First-principles data

At the RPBE level, HfZrO4 (P21/m) shows a computed widest gap near the Fermi level of 4.264 eV and a computed gap between filled and empty levels of 4.264 eV. At the DFT-PBE level, the cadmium zinc telluride CdZnTe₂ (R3m) shows a computed widest gap near the Fermi level of 0.614 eV and a computed gap between filled and empty levels of 0.614 eV. Experimentally, undoped CuInSSe (I-42d) has a band gap of 1.25 eV (powder, diffuse reflectance). According to DFT-PBE, a neutral S vacancy in CuInSSe (R3m) (28-atom cell) has a computed widest gap near the Fermi level of 0.276 eV and a computed gap between filled and empty levels of 0.276 eV. According to DFT-PBEsol, an isolated sheet of Ge₂Sb₄Se₃Te₅ has a computed widest gap near the Fermi level of 0.515 eV and a computed gap between filled and empty levels of 0.515 eV. At the PBE+D3 level, a Se-for-P substitution (next to 3 Al and 1 Ga) in gallium aluminum phosphide Ga₂AlP₃ (P6₃mc) (1 out of 18) shows a computed widest gap near the Fermi level of 1.365 eV and a computed gap between filled and empty levels of 0.000 eV. According to HSE06@PBE, a Sb-for-P substitution (site 3 of 4) in AlGaAsP (Pm) (1 out of 12) has a computed widest gap near the Fermi level of 1.909 eV and a computed gap between filled and empty levels of 1.909 eV. When Al0.75Ga0.25N (alloy, wurtzite, P63mc) is measured, the band gap is 5.25 eV (film, 300 K, deep-UV photoluminescence). According to rSCAN, the gallium aluminum nitride GaAl₃N₄ (C222) (-2.4% biaxial strain in the (110) plane ({100} of the parent cubic lattice)) has a computed widest gap near the Fermi level of 3.698 eV and a computed gap between filled and empty levels of 3.698 eV. According to PBEsol+D3(BJ), neutral Cl on the Br site in Au₂ClBr (I4₁md) (-2.4% biaxial strain in the (001) plane, 32-atom supercell) has a computed widest gap near the Fermi level of 2.013 eV and a computed gap between filled and empty levels of 2.013 eV. Measurements on undoped GeTe (R3m) find an optical gap of 0.8 eV (crystalline, approximate absorption edge, probably Burstein-shifted above the true gap). At the HSE06@PBE level, a neutral Te monovacancy in α-GeTe (R3m) (32-site supercell) shows a computed widest gap near the Fermi level of 0.343 eV and a computed gap between filled and empty levels of 0.343 eV. At the PBE0 level, the barium lead oxide BaPbO₃ (Imma) shows a computed widest gap near the Fermi level of 1.183 eV and a computed gap between filled and empty levels of 1.183 eV. When MgCl2 (R-3m) is measured, the band gap is 7.5 eV (estimated from Cl K X-ray emission and absorption spectra). According to PBE0@PBE, chloromagnesite (MgCl₂) has a computed widest gap near the Fermi level of 7.737 eV and a computed gap between filled and empty levels of 7.737 eV. According to DFT-PBE, Ge₃Si₃N₈ (P6̄) has a computed widest gap near the Fermi level of 3.003 eV and a computed gap between filled and empty levels of 3.003 eV. According to DFT-PBE, a Bi-for-Se substitution in MoSeTe (P6̄m2) (1 out of 8) has a computed widest gap near the Fermi level of 0.471 eV and a computed gap between filled and empty levels of 0.000 eV. According to rev-vdW-DF2, a Ge-for-Sb substitution in TlSbO₂ (P4mm) (biaxially strained by -2.25% in the ordered crystal's own (001) plane, 1 out of 8) has a computed widest gap near the Fermi level of 0.948 eV and a computed gap between filled and empty levels of 0.000 eV. At the BLYP level, Bi2O2Se (I4/mmm) shows a computed widest gap near the Fermi level of 0.468 eV and a computed gap between filled and empty levels of 0.468 eV. At the HSE06@PBE level, a neutral S vacancy (next to 2 Nb and 1 W) in a sheet of NbWReS6 (27-atom cell) shows a computed widest gap near the Fermi level of 1.570 eV and a computed gap between filled and empty levels of 1.570 eV. Experiment gives undoped InSe (P-6m2) a band gap of 1.31 eV (4 K, near-band-edge photoluminescence peak). According to PBE0@PBE, a neutral Se vacancy (site 1 of 2) in epsilon-InSe (P-6m2) (32-atom cell) has a computed widest gap near the Fermi level of 1.381 eV and a computed gap between filled and empty levels of 1.381 eV. At the revTPSS level, a neutral N vacancy (next to 3 Ge) in Zr3Ge3N8 (R3) (28-atom cell) shows a computed widest gap near the Fermi level of 1.046 eV and a computed gap between filled and empty levels of 0.000 eV. According to DFT-PBE, sodalite-type Al₆Ca₄O₁₃ has a computed widest gap near the Fermi level of 4.047 eV and a computed gap between filled and empty levels of 4.047 eV. At the PBE0@PBE level, a neutral O vacancy (site 4 of 6) in HfZr3O8 (Pmm2) (24-atom cell) shows a computed widest gap near the Fermi level of 3.417 eV and a computed gap between filled and empty levels of 2.580 eV. According to optB88-vdW, a neutral O vacancy (next to 4 Zr) in HfZr4O10 (I4/m) (45-atom cell) has a computed widest gap near the Fermi level of 3.622 eV and a computed gap between filled and empty levels of 0.000 eV. According to DFT-PBE, Pb₄SeS₃ (Pm3̄m) has a computed widest gap near the Fermi level of 0.423 eV and a computed gap between filled and empty levels of 0.423 eV. According to HSEsol, neutral Nb on the Ta site in tantalum niobium oxide TaNbO₅ (Pmc2₁) (28-site supercell) has a computed widest gap near the Fermi level of 3.978 eV and a computed gap between filled and empty levels of 3.978 eV. According to DFT-PBEsol, a F-for-O substitution (3-fold site) in SnSiO₄ (Cmmm) (1 out of 16) has a computed widest gap near the Fermi level of 1.308 eV and a computed gap between filled and empty levels of 0.000 eV. Measurements on undoped TiSrO3 (perovskite, I4/mcm) find a band gap of 3.22 eV (single crystal, 8 K, photoluminescence). At the DFT-PBE level, a neutral O monovacancy (6-fold site) in tetragonal TiSrO₃ (40-site supercell) shows a computed widest gap near the Fermi level of 2.244 eV and a computed gap between filled and empty levels of 0.000 eV. At the hybrid DFT (HSE06) level, Zn₃Mg₃TeSe₅ (P31m) shows a computed widest gap near the Fermi level of 2.738 eV and a computed gap between filled and empty levels of 2.738 eV. At the HSE03 level, a neutral Al monovacancy in scandium aluminum oxide ScAlO₃ (R3c) (40-site supercell) shows a computed widest gap near the Fermi level of 4.659 eV, a computed gap between filled and empty levels of 0.948 eV, a net spin moment of the cell of 3 μB and a largest spin moment on one atom of 0.529 μB. According to hybrid DFT (HSE06), a Sr-for-Ba substitution in Ba-Ag-Bi compound BaAgBi (P6₃/mmc) (1 out of 8) has a computed widest gap near the Fermi level of 0.295 eV and a computed gap between filled and empty levels of 0.295 eV. Measurements on unstrained AlN (2H, P63mc) find a band gap of 6.2 eV (direct). At the HSEsol level, wurtzite AlN (P6₃mc) ((0001) biaxial strain, ε_∥ = +2.4%) shows a computed widest gap near the Fermi level of 4.978 eV and a computed gap between filled and empty levels of 4.978 eV. According to DFT-PBEsol, a neutral O monovacancy in CaSbAsO₆ (P312) (27-site supercell) has a computed widest gap near the Fermi level of 2.024 eV and a computed gap between filled and empty levels of 2.024 eV. At the rev-vdW-DF2 level, a neutral Bi-on-Te antisite (site 2 of 7) in GeBi3SbTe7 (P3m1) (36-atom cell) shows a computed widest gap near the Fermi level of 0.287 eV and a computed gap between filled and empty levels of 0.000 eV. In the lab, undoped WO3 (P21/c) shows a band gap of 2.7 eV. At the HSE03 level, Nb substituting for W in WO3 (Pmmn) (under -1% of biaxial strain in the (100) plane, 1 in 8) (remark: doubtful: the moment doesn't fit the electron count, so bands are partly filled on this k-mesh) shows a computed widest gap near the Fermi level of 1.688 eV, a computed gap between filled and empty levels of 0.000 eV, a net spin moment of the cell of 0.500 μB and a largest spin moment on one atom of 0.079 μB.